PBEsol predicts that an ultrathin sheet of ordered Hf0.5Ti0.5STe0.25Se0.75 (uniaxially strained by +0.75% along a shortest lattice vector) has a total energy per atom referenced to zero strain of 0.379 meV/atom and a 2D uniaxial stress σ (positive in tension) of 0.520 N/m. PET-OMAD-S (machine-learned potential) predicts that ordered Cd0.75Zn0.25S0.75Se0.25 (#160) has an atomic volume of 24.0 Å³ per atom. HSE06@PBE gives ZrSe2 (zirconium diselenide) (#122) a calculated energy band gap of 2.75 eV. In experiments on ZrSe2 (P-3m1), the band gap is 1.18 eV. optB86b-vdW predicts that Ti4Cr2AlSn (#166) (same cell size and shape as Ti4Mo2AlSn) (remark: doubtful) has a DOS within ~0.2 eV of EF of 0.550 states/eV per atom. GFN1-xTB (tight binding) gives InB7N8 (#35) (external pressure of 4 GPa) an atomic volume of 9.1 Å³ per atom. PET-OMat-S (machine-learned potential) gives WO3 (P4/nmm) (+1.5% biaxial strain in the (001) plane) (remark: doubtful: the result may have an error that comes from the set-up or the analysis; without LO-TO splitting) a top zone-centre optical mode of 660 cm^-1. PET-OMat-S (machine-learned potential) predicts that CoAl3 (#123) has an atomic volume of 14.2 Å³ per atom. PET-OMAD-S (machine-learned potential) predicts that ZrAgTeSe (R3m) has an enthalpy of formation of -0.61 eV atom⁻¹. HSE06 predicts that GdNbO4 (gadolinium niobate) (#141) has a largest on-site spin moment of 6.845 μ_B. HSE06@PBE gives Na2ZrWCl6 (#164) a calculated energy band gap of 0.80 eV. PBEsol gives ZrTiV2Co4Si4 (Pm) (+1% biaxial strain in the (001) plane) a DOS within ~0.4 eV of EF of 0.827 states/eV per atom. PET-MAD-S 1.6 (machine-learned potential) predicts that CdSb2 (#33) has a bulk modulus B of 38 GPa. PBEsol predicts that TiBiRu2O6 (R3) has an atomic volume of 11.5 Å³ per atom. PBEsol gives Sc2YAlN4 (#8) a density ρ of 4.778 g/cm^3, an average nearest-neighbor distance of 2.141 Å, an a-axis length of 10.44 Å, a b-axis length of 3.150 Å, a unit cell dimension c of 5.595 Å and a conventional unit cell angle β of 98.62 °. PBEsol predicts that Hf4CN3 (#65) (-1.5% [010] uniaxial strain) has a distance from N to its farthest first-shell neighbor of 2.282 Å and a mean transverse normal strain of 0.226 %. GW (G0W0 from PBEsol) gives ordered In0.5Al0.5P (#115) (+2% [001] uniaxial strain) a calculated min. direct gap of 2.376 eV. When In0.5Al0.5P (alloy, F-43m) is measured, the smallest direct gap is 2.69 eV (film, 5 K).